{"compound": "SnPd6La", "space_group": "#225", "system": "(111)-oriented surface", "method": "RPBE", "adsorption energy of O by RPBE [eV]": 0.28, "adsorption energy of CO by RPBE [eV]": -1.20, "adsorption energy of O less that of CO by RPBE [eV]": 1.48}
{"compound": "rock-salt MgSe", "method": "a hybrid's calculation of manganese's light (HSE06 ΔSCF on r2SCAN+U's structure, scaled to measurement)", "energy of Mn²⁺'s emission [eV]": 1.93}
{"compound": "LiTi20TaC12O11", "space_group": "P31m", "method": "GGA-PBEsol", "volume [Å³ per atom]": 10.5}
{"compound": "InZn7Mg6Te7Se7", "space_group": "#146", "method": "HSEsol", "volume [Å³ per atom]": 27.4}
{"compound": "BiNi11TiZr35N12", "space_group": "#25", "method": "r²SCAN", "net magnetic moment [μB per atom]": 0.00}
{"compound": "Ti7CoN8", "space_group": "#225", "system": "(100)-oriented surface", "method": "r²SCAN", "remark": "on the TiN side of (100), next to N and Ti", "barrier to splitting gaseous H2 in r2SCAN [eV]": 0.76, "barrier to splitting adsorbed H2 in r2SCAN [eV]": 0.83, "transition-state energy for splitting H2 in r2SCAN [eV]": 0.76, "energy of H2's fragments side by side in r2SCAN [eV]": 0.63}
{"compound": "rhombohedral AlBiO3", "system": "(02-21)-oriented surface", "method": "G0W0 from r2SCAN, with the vacuum from r2SCAN", "remark": "from the mean of two faces 0.9 eV apart", "ionisation energy by G0W0 [eV]": 7.10, "electron affinity by G0W0 [eV]": 2.69}
{"compound": "Zn3Ge5Te9", "space_group": "P3m1", "method": "r2SCAN+rVV10", "density [g/cm³]": 6.06, "energy above competing phases [meV/atom]": 70, "cohesive energy [eV/atom]": 2.96, "states at Fermi level [per eV per atom]": 0.46}